NbMoAs2 (space group P3m1, no. 156) was studied in GGA-PBEsol, where its lowest zone-center optical phonon frequency (negative if imaginary) equals 107.0 1/cm, its phonon contribution to the basal-plane electrical resistivity at 300 K equals 42.46 μΩ·cm, its ρ_ph(300 K) along c equals 41.48 μΩ·cm, its λ_e-ph equals 0.453 and its 300 K electron mean free path equals 4.099 nm.
Within r²SCAN, Mg2ZnO3 (space group Cc) (+2.4% biaxial strain in the (001) plane, other dimensions held) is found to have a lowest zone-center optical phonon frequency (negative if imaginary) of 124.8 1/cm, an average ε_∞ of 3.251 and an orientationally averaged refractive index in the long-wavelength limit of 1.803.
Within r2SCAN+SOC, Li4CuNCl2 (space group Immm, no. 71) is found to have a calculated min. direct gap of 1.467 eV.
Within PET-OMat-S (machine-learned potential), Sc2Ru4BCSi2 (space group Amm2) is found to have a polycrystalline shear modulus in the Voigt-Reuss-Hill approximation of 61.92 GPa, a Young's modulus E in the Hill approximation of 167.8 GPa, a Poisson's ratio ν_H in the Hill approximation of 0.355, a longitudinal sound speed in the polycrystalline material of 6.249 km s⁻¹, an isotropic aggregate V_S of 2.966 km s⁻¹ and a Debye temperature from elastic constants of 417.0 K.
Within rMS-RPBEl, AgSn2Te3 (space group Immm) is found to have a formation energy from the elements of -0.2 eV atom⁻¹.
Within r²SCAN, BaRh2Sn (space group R-3m) (-0.75% uniaxial strain along [0001]) is found to have an electronic density of states near the Fermi level (within about 0.2 eV) of 0.668 states/eV per atom, an average band velocity magnitude at E_F of 4.565 10⁵ m/s, a strain energy E_s of 0.411 meV per atom and a uniaxial stress (+ tensile, − compressive) of -0.639 GPa.
Within PET-OMat-S (machine-learned potential), ε-Mn4N (under uniaxial strain of +1% in the [001] direction) is found to have a cell volume per atom of 11 A^3/atom. As measured, unstrained Mn4N (Pm-3m) has a volume of 11.57 Å³/atom (diffraction).
Within GGA-PBEsol, BiTeS (space group C2/m) (+2.4% uniaxial strain along [010]) is found to have a strain energy E_s of 2.173 meV per atom and a uniaxial stress (+ tensile, − compressive) of 1.003 GPa.